Calculated properties

crystal & space group & case & functional & remark & volume per atom [Å^3/atom] & measured \\
\hline
Fe$_{2}$PtNi$_{5}$ & P4/mmm & - & PET-OMat-S (machine-learned potential) & - & 12 & - \\
ZrSi$_{2}$O$_{6}$ & C222 & - & LDA & - & 17 & - \\
InPS3 & Immm & - & PET-OMat-S (machine-learned potential) & - & 27 & - \\
CuPt-ordered GaP$_{0.5}$As$_{0.5}$ & R3m & under uniaxial strain of +3% in the [0001] direction & PBE & - & 23 & - \\
cubic PbHfO$_{3}$ & - & - & LDA & - & 14 & PbHfO3 (Pbam): volume 14.12 Å³/atom (diffraction) \\
ordered Sc$_{0.8}$Al$_{0.2}$N & C2/m & biaxial ε$_{∥}$ = +1.5%, (010) plane & PET-OMAD-S (machine-learned potential) & - & 11 & - \\
Zr$_{3}$GeO$_{8}$ & C2/m & - & vdW-DF2 & - & 13 & Zr3GeO8 (I-42m): volume 10.91 Å³/atom (diffraction) \\
HfN & P63/mmc & - & PET-MAD-S 1.6 (machine-learned potential) & - & 12 & HfN (Fm-3m): volume 11.53 Å³/atom (diffraction) \\
MgPbCl$_{2}$Br$_{2}$ & Cm & - & PBE+D3(BJ) & - & 29 & - \\
PtCuAsS$_{2}$ & Cmc2$_{1}$ & under uniaxial strain of +1.2% in the [010] direction & PBEsol & - & 17 & unstrained PtCuAsS2 (Cmc21): volume 17.45 Å³/atom (diffraction) \\
WMo$_{2}$VS$_{8}$ & Imm2 & biaxial ε$_{∥}$ = -2.4%, (010) plane & rev-vdW-DF2 & - & 17 & - \\
fct FePt & - & biaxial ε$_{∥}$ = +1.5%, (001) plane & LDA & - & 13 & unstrained FePt (P4/mmm): volume 13.70 Å³/atom (diffraction) \\
SnSi$_{3}$CGe$_{3}$ & Cm & biaxial ε$_{∥}$ = +1.5%, (010) plane & GFN1-xTB (tight binding) & - & 21 & - \\
CoRu$_{3}$Si$_{8}$ & Cmmm & - & MACE-MPA-0 (machine-learned potential) & doubtful: it relaxed to a cell whose proportions differ from the given one's by over 8% & 14 & - \\
Ag$_{2}$CaO$_{2}$ & C2/c & - & revPBE & - & 19 & - \\
Fe$_{3}$Si$_{3}$P & Pnma & - & PBE & - & 12 & - \\
GeC$_{4}$ & R3m & - & PET-OMat-S (machine-learned potential) & - & 8 & - \\
PtPdNi$_{2}$Si$_{4}$ & Pm & under uniaxial strain of +0.75% in the [010] direction & PET-MAD-S 1.6 (machine-learned potential) & - & 14 & - \\
AgPt$_{3}$Au$_{2}$ & C2 & biaxial ε$_{∥}$ = +1.6%, (001) plane & SevenNet-0 (machine-learned potential) & - & 17 & - \\
B4N3Sb & P-6m2 & - & PET-OMat-S+D3(BJ) (machine-learned potential) & doubtful: it relaxed to a cell whose proportions differ from the given one's by over 8% & 14 & - \\
tetrataenite (NiFe) & - & under uniaxial strain of +3% in the [001] direction & r2SCAN & - & 11 & unstrained NiFe (P4/mmm): volume 11.49 Å³/atom (diffraction) \\
NaBiSn$_{2}$O$_{6}$ & P4mm & - & r2SCAN & - & 14 & - \\
ordered W$_{0.25}$Mo$_{0.75}$Se$_{2}$ & Imm2 & - & GFN1-xTB (tight binding) & - & 20 & - \\
ScHO$_{2}$ & Cmc2$_{1}$ & at 2 GPa & CHGNet 0.3.0+D3(BJ) (machine-learned potential) & - & 10 & - \\